DFT results

Within PBE, monoclinic VBO3 [C2/c] is found to have a largest local moment of 1.41 Bohr magnetons, a Js of 0.00 T and an energy gain of the FM state over the most stable alternative spin configuration of -2.8 meV per magnetic atom. Experiment gives VBO3 (R-3c) a saturation moment per atom of 0.362 μB (single crystal, static magnetisation).
Tl3FeCl5 [I422] was studied in r2SCAN+U+rVV10, where its largest local moment equals 3.49 Bohr magnetons, its Js equals 0.00 T and its energy gain of the FM state over the most stable alternative spin configuration equals -1 meV per magnetic atom.
Mg(O2)2 [I41/a] was studied in r2SCAN (remark: the magnetic order is undecided), where its largest local moment equals 0.33 Bohr magnetons, its Js equals 0.00 T and its energy gain of the FM state over the most stable alternative spin configuration equals 0.0 meV per magnetic atom.
Within r2SCAN, Mn4Ni4PtGa [R-3m] is found to have a largest local moment of 3.83 Bohr magnetons, a Js of 1.74 T, an unsigned degree of spin polarisation at EF of 51 % and an energy gain of the FM state over the most stable alternative spin configuration of 6 meV per magnetic atom.
Within r2SCAN+U, Sr2MnFeO6 [Fm-3m] is found to have a largest local moment of 3.59 Bohr magnetons, a Js of 0.76 T, an unsigned degree of spin polarisation at EF of 22 % and an energy gain of the FM state over the most stable alternative spin configuration of 38 meV per magnetic atom.
rhombohedral FeCrF6 [R-3] was studied in PBE, where its largest local moment equals 3.83 Bohr magnetons, its Js equals 0.22 T and its energy gain of the FM state over the most stable alternative spin configuration equals -128 meV per magnetic atom.
tetragonal TiFe2Al5 [I4/mmm] was studied in r2SCAN, where its largest local moment equals 2.47 Bohr magnetons, its Js equals 0.46 T, its unsigned degree of spin polarisation at EF equals 53 % and its energy gain of the FM state over the most stable alternative spin configuration equals 7.8 meV per magnetic atom.
Within r2SCAN+U, tetragonal K2CoI3Br2 [P-4] (remark: the magnetic order is undecided) is found to have a largest local moment of 2.60 Bohr magnetons, a Js of 0.10 T and an energy gain of the FM state over the most stable alternative spin configuration of 0.0 meV per magnetic atom.
Within r2SCAN, Rb2Sr2Ir2O9 [P-6m2] (remark: the magnetic order is undecided) is found to have a largest local moment of 0.99 Bohr magnetons and a Js of 0.00 T.
Within r2SCAN, orthorhombic Mn5Ge3N8 [P222_1] is found to have a largest local moment of 3.77 Bohr magnetons, a Js of 0.19 T, an unsigned degree of spin polarisation at EF of 100 % and an energy gain of the FM state over the most stable alternative spin configuration of -265 meV per magnetic atom.
Within r2SCAN+rVV10, tetragonal CrF2 [P4_2/mnm] is found to have a largest local moment of 3.14 Bohr magnetons, a Js of 1.15 T and an energy gain of the FM state over the most stable alternative spin configuration of 3 meV per magnetic atom. In experiments on CrF2 (distorted rutile, P21/c), the ordered moment is 3.96 μB (for Cr).
tetragonal Sr2ScUO6 [I4/m] was studied in PBE, where its largest local moment equals 0.84 Bohr magnetons, its Js equals 0.08 T and its energy gain of the FM state over the most stable alternative spin configuration equals 0.0 meV per magnetic atom.